Computed values

Formula, Space group, Case, Theory, Remark, Result, experimental value
CrAu4, I4/m, ↑↑ spin arrangement, OFR2, -, electronic DOS in a window of about ±0.4 eV centered on the Fermi energy 0.537 states/eV per atom; spin polarisation in the vicinity of the Fermi level 43.48 %; largest on-site spin moment 3.643 μ_B, "CrAu4 (Au4X structure, I4/m): ordered moment 3.2 μB (for Cr, literature magnetic measurement)"
MoRhCo, P2_1/m, -, HSEsol, -, computed bandgap 0.0 eV, -
YScTl2Se4, P1, -, DFT (PBEsol), doubtful, electron effective mass 0.80 m₀, -
VMoGe3As, Cm, -, r2SCAN meta-GGA, -, ΔE_f -0.1 eV per atom, -